Simulation summary

When MoTaS2Se2 [P-6m2] (under biaxial strain of -3% in the (0001) plane) is calculated with PBE+D3(BJ), the N(E) within ~0.2 eV of EF is 0.604 states/eV per atom, the elastic strain energy is 27.93 meV atom⁻¹ and the avg. in-plane stress (+ = tension) is -7.563 GPa.
When Ti3C2 [R3m] is calculated with LAK, the volume is 12.5 A^3/atom.
When AgMo3 [P2/m] (+3% strain applied along the [100] axis) is calculated with DFT-r2SCAN, the N(E) within ~0.2 eV of EF is 0.683 states/eV per atom.
We ran DFT-PBEsol on Sn2GeGa5 [P3m1] (remark: doubtful: two programs disagree under PBEsol) and found that its volume is 23.7 A^3/atom.
When V3S4Se2 [P-3m1] is calculated with DFT-HSE06, the maximum site-projected spin moment is 1.367 Bohr magnetons.
When anatase TiO2 (under biaxial strain of +0.5% in the (110) plane) is calculated with DFT-PBEsol, the (110) out-of-plane strain is -0.546 %.
We ran WC on a 2D slab of CdSnSe2 (uniaxial ε = +0.75% along the shortest lattice translation) and found that its CBM effective mass is 0.32 m₀.
We ran rigid-ion Morse (force field) on SnGe2SiO8 [Cmmm] (remark: without LO-TO splitting) and found that its highest-frequency Γ mode without LO–TO splitting is 969 cm⁻¹.
We ran DFT-PBE on tetragonal SrTiO3 [I4/mcm] and found that its volume is 12.2 A^3/atom. Measurements on it find a volume of 11.84 Å³/atom (diffraction).
When 8H-ZnS [P63mc] (-0.5% biaxial strain in the (10-10) plane) is calculated with SevenNet-l3i5+D3(BJ) (machine-learned potential), the elastic strain energy is 0.388 meV atom⁻¹ and the avg. in-plane stress (+ = tension) is -0.629 GPa.
We ran DFT-PBE on BaSrHf2O6 [P4/mmm] (+1.6% biaxial strain in the (110) plane) (remark: doubtful) and found that its harmonic average of the effective mass of holes over crystal directions is 1.193 m₀.
When Al2GaScO6 [R3] is calculated with MACE-MPA-0 (machine-learned potential), the elastic stiffness c44 is 90.36 GPa, the Poisson's ratio (Voigt–Reuss–Hill average) is 0.289, the longitudinal acoustic velocity (polycrystalline average) is 8.597 km s⁻¹, the transverse acoustic velocity vT in polycrystalline form is 4.687 km s⁻¹ and the elastic Debye temperature θD is 727.4 K.
When a sheet of Ga2SeS is calculated with DFT-r2SCAN, the calculated smallest valence-to-conduction band gap at the same k-point is 2.766 eV.
When Al2Ta5C3 [R-3m] (under 16 GPa) is calculated with DFT-PBE, the volume is 13.0 A^3/atom.
When α-AlF3 [R-3c] is calculated with PET-OMat-S (machine-learned potential), the volume is 11.6 A^3/atom. When it is measured, the volume is 10.90 Å³/atom (diffraction).
When alpha-Fe is calculated with DFT-PBEsol, the N(E) within ~0.2 eV of EF is 0.940 states/eV per atom, the mean carrier speed at the Fermi energy is 4.128 10⁵ m/s, the spin polarisation in the vicinity of the Fermi level is 46.28 %, the arithmetic mean of the Voigt and Reuss shear moduli is 104.2 GPa, the polycrystalline Young's modulus (Hill) is 270.8 GPa and the elastic stiffness c11 is 321.2 GPa. In experiments on it, the shear modulus is 82 GPa (α, 293 K), the Young's modulus is 210 GPa (α, 293 K) and the C11 is 230 GPa (bcc).
When Re3CuZn4 [Im-3m] is calculated with DFT-PBE, the D_calc is 13.14 g cm⁻³, the mean nearest-neighbour distance is 2.627 Å, the unit-cell edge length a is 6.068 Å and the average nearest-neighbor distance at the 8-coordinate Re site is 2.627 Å.
We ran SevenNet-l3i5 (machine-learned potential) on AlBiO3 [R-3c] and found that its ΔHf is -2.07 eV/atom.
When SmTiO2S [P4/mmm] is calculated with DFT-PBE, the net magnetic moment μ is 1.15 μB/atom.
When ordered Sn0.5Si0.5O2 [I-4] is calculated with MS2 (remark: doubtful), the harmonic average of the effective mass of holes over crystal directions is 4.335 m₀.
We ran DFT-PBEsol on Si3C [R3m] (at 10 GPa) and found that its calculated band gap is 0.00 eV.
When Ge4Si3C [Cm] is calculated with DFT-PBEsol, the N(E) within ~0.2 eV of EF is 0.136 states/eV per atom.
When Hg3SSeTe [P3m1] is calculated with SevenNet-0 (machine-learned potential), the ΔHf is -0.16 eV/atom.
We ran DFT-PBE on MgLiC12 [P6/mmm] and found that its calculated band gap is 0.00 eV.
We ran DFT-PBEsol on Ti2KCP [P4mm] (under biaxial strain of -1.5% in the (110) plane) and found that its volume is 21.0 A^3/atom.
We ran DFT (LDA) on ordered Si0.5Ge0.5 [P6_3/mmc] and found that its N(E) within ~0.2 eV of EF is 0.368 states/eV per atom.
We ran DFT-PBEsol on Ca2OF2 [Cmmm] (under 3 GPa) and found that its volume is 13.6 A^3/atom.
We ran PET-OMat-S+D3(BJ) (machine-learned potential) on PtHfSi [Pnma] (-3% strain applied along the [001] axis) and found that its elastic strain energy is 14.35 meV atom⁻¹ and its uniaxial stress (tension positive) is -9.852 GPa.
When BiNaLi2 [Fm-3m] is calculated with PBEsol0, the calculated band gap is 1.53 eV.
We ran DFT-PBEsol on Al2GaYN4 [P-42m] and found that its CBM effective mass is 0.23 m₀.
When monoclinic ZrO2 is calculated with DFT-PBE, the volume is 11.9 A^3/atom. Experiment gives it a volume of 11.73 Å³/atom (298 K, diffraction).
When fluorite-type CoSi2 [Fm-3m] is calculated with DFT-PBEsol, the D_calc is 5.106 g cm⁻³, the mean nearest-neighbour distance is 2.299 Å, the unit-cell edge length a is 5.310 Å and the average nearest-neighbor distance at the 8-coordinate Co site is 2.299 Å. Measurements on CoSi2 (Fm-3m) find a density of 4.95 g/cm³ (cubic) and a = 5.356 Å (CaF2 structure, 298 K).